DFT results

formula & space group & theory & result & measured \\
\hline
SnGe4Te4Se & R3m & HSE06 & calculated least direct gap 0.87 eV & - \\
Cu2ZnSnS4 & Pmn21 & HSE06 & volume 20.2 Å³ per atom & Cu2ZnSnS4 (I-4): volume = 20.02 Å³/atom (293 K, diffraction) \\
hexagonal GaTi3N2 & P63/mmc & r²SCAN & energy of formation -1.52 eV per atom & - \\
orthorhombic YWB4 & Pbam & r2SCAN+rVV10 & net moment 0.00 μB per atom & - \\
cubic TiTc & Pm-3m & r²SCAN & density 8.20 g/cm³; energy above competing phases -48 meV/atom; cohesive energy 6.00 eV/atom; states at Fermi level 0.79 per eV per atom & - \\
trigonal CdBi2 & P-3m1 & r2SCAN+rVV10 & density 9.59 g/cm³; energy above competing phases 89 meV/atom; cohesive energy 2.03 eV/atom; states at Fermi level 0.42 per eV per atom & - \\
orthorhombic HfV2O6 & Pbcn & r2SCAN+U & energy of formation -2.92 eV per atom & - \\
tetragonal NaBa2ReO6 & I4/m & r²SCAN & energy of formation -2.55 eV per atom & - \\